First-principles data

Q: What does DFT-PBEsol give for ScBi2AlGaN5 [Cm]?
A: The ΔEf is -0.33 eV/atom.

Q: What does DFT-HSE06 give for Li2CrBr5 [Cm]?
A: The calculated band gap is 2.32 eV.

Q: What does DFT-PBEsol give for K2HgSiSSe3 [Cm]?
A: The median of the energy distribution of optical transitions is 4.923 eV.

Task: estimate the r2SCAN+rVV10 result for Ti2Re2S7Te [Pm].
Answer: calculated band gap 0.00 eV

Task: estimate the N12 result for Hg2Cd5S4Se3 [R3m] (on the lattice of Hg2Zn5S4Se3).
Answer: calculated direct band gap 0.388 eV

Q: What does EAM (force field) give for γ-TiAl [P4/mmm] (-0.5% uniaxial strain along [001])?
A: The strain energy per atom is 0.169 meV per atom and the longitudinal stress in uniaxial tension (+) or compression (−) is -0.636 GPa.

Q: What does DFT-r2SCAN give for BaAl2ZrO6 [P21/c] (-1.2% biaxial strain in the (001) plane)?
A: The maximum distance from Zr to its first-shell neighbors is 2.304 Å and the out-of-plane strain normal to (001) is 1.182 %.

Q: What does DFT-PBEsol give for MgNa2SnS4 [I-4]?
A: The static dielectric constant is 7.9.

Q: What does optB88-vdW give for MgPd2Ag [F-43m]?
A: The lowest zone-center optical phonon frequency (negative if imaginary) is 115.7 cm-1.

Q: What does DFT (LDA) give for InGaMgO4 [R3m]?
A: The calculated band gap is 2.06 eV.

Task: estimate the DFT-PBEsol result for VCo3 [P63/mmc] (-1% biaxial strain in the (10-10) plane).
Answer: volume 10.3 Å³ per atom
In experiments on unstrained VCo3 (P6/mmm), the volume is 11.21 Å³/atom (diffraction).

Q: What does PBEsol+D3(BJ) give for C4H3BrN2 [P21/c] (remark: doubtful: it includes the strain energy of another functional's geometry)?
A: The ΔEf is 0.01 eV/atom.

Task: estimate the PET-MAD-S 1.6 (machine-learned potential) result for Hf6GeAs2 [P3].
Answer: aggregate shear-wave velocity VS 2.267 km s⁻¹ and Debye temperature ΘD from the average sound velocity 281.4 K

Q: What does optB88-vdW give for Cs3NbSe2Te2 [Fmm2]?
A: The calculated band gap is 1.55 eV.

Task: estimate the DFT-r2SCAN result for CaCoSb2 [P4/nmm] (remark: doubtful).
Answer: volume 23.4 Å³ per atom

Task: estimate the DFT-r2SCAN result for KOH [R3m].
Answer: calculated direct band gap 4.185 eV

Task: estimate the DFT-HSE06 result for CuGaSiTe4 [I-4].
Answer: theoretical density 5.357 g/cm^3, average nearest-neighbour interatomic distance 2.553 Å, lattice parameter along the a axis 6.084 Å, lattice parameter c 11.25 Å and mean Ga-site bond distance (CN = 4) 2.642 Å
As measured, CuGaSiTe4 (tetragonal) has a density of 5.32 g/cm³ (experimental density).

Q: What does TM give for PtPdIn4 [P4/mmm] (on the lattice of PtPdSn4)?
A: The density of states N(E) averaged over approximately EF ± 0.2 eV is 0.413 states/eV per atom.

Q: What does GAM give for Sr3Cd2SnGe [C2/c] (remark: doubtful: it includes the strain energy of another functional's geometry)?
A: The ΔE relative to the Imm2 configuration is -2.311 meV per atom.

Q: What does DFT-PBEsol give for Ga4Al2AsSb5 [C2] (+1% biaxial strain in the (001) plane)?
A: The hole eff. mass (directional harmonic avg.) is 0.060 mₑ, the strain energy per atom is 1.592 meV per atom and the mean in-plane normal stress in the tension-positive convention is 1.007 GPa.

Q: What does DFT (LDA) give for KNbN2 [Fd-3m] (remark: doubtful)?
A: The hole eff. mass (directional harmonic avg.) is 0.463 mₑ.

Task: estimate the GFN1-xTB (tight binding) result for SiGe3 [P-4m2].
Answer: volume 23.7 Å³ per atom

Task: estimate the revTPSS result for HfMnRhCo [F-43m].
Answer: volume 14.4 Å³ per atom

Task: estimate the rVV10 result for NdOI [P4/nmm] (on the lattice of NdOAt).
Answer: largest local magnetic moment (spin contribution) 2.883 Bohr magnetons, density of states N(E) averaged over approximately EF ± 0.2 eV 1.480 states/eV per atom and spin polarization ratio near the Fermi energy 100 %

Q: What does DFT (LDA) give for NiSe2 [P-3m1]?
A: The calculated band gap is 0.00 eV.

Task: estimate the DFT-r2SCAN result for A15 V3Ge (+1.5% uniaxial strain along [110]).
Answer: theoretical density 7.021 g/cm^3, average nearest-neighbour interatomic distance 2.429 Å, shortest bond length from Ge to its first coordination sphere 2.644 Å, maximum distance from Ge to its first-shell neighbors 2.656 Å and mean transverse strain ε_trans -0.563 %

Q: What does GAM give for VRu4Ge3 [I4/mmm]?
A: The density of states N(E) averaged over approximately EF ± 0.2 eV is 0.526 states/eV per atom and the largest local magnetic moment (spin contribution) is 1.003 Bohr magnetons.

Task: estimate the DFT (LDA) result for BaZnSi [P63/mmc] (remark: doubtful: it includes the strain energy of another functional's geometry).
Answer: ΔEf -0.40 eV/atom

Task: estimate the r2SCAN+D3(BJ) result for p-chloranil (C6Cl4O2) (at 1.5 GPa) (remark: doubtful).
Answer: electron effective mass m* 2.93 mₑ

Task: estimate the DFT-r2SCAN result for Pb3Te2Br2 [C2/m].
Answer: hole eff. mass (directional harmonic avg.) 0.370 mₑ, arithmetic mean of the Voigt and Reuss shear moduli 8.24 GPa, modulus of elasticity (Hill average) 20.84 GPa, Poisson's ratio from the Hill-averaged bulk and shear moduli 0.265 and longitudinal sound speed in the polycrystalline material 2.002 km s⁻¹

Task: estimate the DFT-HSE06 result for Ba2SrCaS4 [P-1].
Answer: volume 29.2 Å³ per atom

Q: What does DFT-r2SCAN give for a sheet of InTe?
A: The average nearest-neighbour interatomic distance is 2.824 Å, the thickness between the outermost atoms is 5.544 Å, the lattice parameter along the a axis is 4.335 Å and the mean Te-site bond distance (CN = 3) is 2.856 Å.